Simulation summary

With MACE-MPA-0 (machine-learned potential), we obtain for GeSi2N4 in Cc, #9 (-1% [001] uniaxial strain) an atomic volume of 10.3 Å3/atom.
With GFN1-xTB (tight binding), we obtain for rock-salt TiN (-2% [001] uniaxial strain) a lowest optical phonon frequency at Γ (imaginary shown as negative) of 271.8 cm⁻¹.
With MACE-MPA-0+D3(BJ) (machine-learned potential), we obtain for 1T-SnSe2 in P-3m1, #164 an atomic volume of 25.8 Å3/atom. Measurements on SnSe2 (P-3m1) find a volume of 25.74 Å³/atom (diffraction).
With rev-vdW-DF2, we obtain for h-BN in P63/mmc, #194 (+1% (0001) biaxial strain) a computed Eg of 3.41 eV. In experiments on unstrained BN (hexagonal, P63/mmc), the band gap is 6.0 eV.
With GGA-PBEsol, we obtain for Ni3In2PBr in R3m, #160 (+1% (0001) biaxial strain) a DOS within ~0.2 eV of EF of 0.458 states/eV per atom, a total energy per atom referenced to zero strain of 1.306 meV atom⁻¹ and an average of the two in-plane principal stresses (tension taken as positive) of 1.413 GPa.
Calculations on berndtite (SnS2) in P-3m1, #164 (-1% [1-100] uniaxial strain) with PBE+D3(BJ) yield a mean transverse strain ε_trans of 0.283 %.
Calculations on Te-I with PET-OMat-S+D3(BJ) (machine-learned potential) yield a lowest optical phonon frequency at Γ (imaginary shown as negative) of 80.91 cm⁻¹.
With r²SCAN, we obtain for SnGe2SiO8 in Immm, #71 an E_form of -2.02 eV atom⁻¹.
Calculations on BaSrGe2O6 in P4/mmm, #123 with MACE-MPA-0 (machine-learned potential) yield an atomic volume of 12.0 Å3/atom.
Calculations on Ruddlesden-Popper Sr2SnO4 in I4/mmm, #139 (-1% (100) biaxial strain) with rigid-ion Morse (force field) yield a total energy per atom referenced to zero strain of 2.300 meV atom⁻¹ and an average of the two in-plane principal stresses (tension taken as positive) of -2.505 GPa.
With rev-vdW-DF2, we obtain for GeBi4Te7 in P-3m1, #164 (at a pressure of 1 GPa) an atomic volume of 32.5 Å3/atom.
Calculations on FeVO4 in Cmmm, #65 with GGA-PBEsol yield a net spin moment of 0.26 μB/atom.
Calculations on TaWCN in R3m, #160 with LAK yield an atomic volume of 11.1 Å3/atom.
With GGA-PBEsol, we obtain for MgCdTe2 in P3m1, #156 (remark: doubtful) an average electronic part of the relative permittivity of 6.975 and a long-wavelength refractive index n∞ averaged over polarisation directions of 2.641.
Calculations on a sheet of MnFeSSe (-1.2% uniaxial strain in its plane, at right angles to a shortest lattice vector) with GGA-PBEsol (remark: doubtful) yield an a of 3.498 Å, a lattice parameter b of 3.761 Å, an average distance from each atom to its closest neighbor of 2.221 Å, a distance between the outermost atomic planes of 2.699 Å, a shortest S–neighbor distance in the first coordination shell of 2.172 Å and a longest center-to-vertex distance in the S coordination polyhedron of 2.200 Å.
Calculations on Al2S3 in Cc, #9 with r²SCAN (remark: without LO-TO splitting) yield a highest Γ-point phonon frequency of 508 cm⁻¹.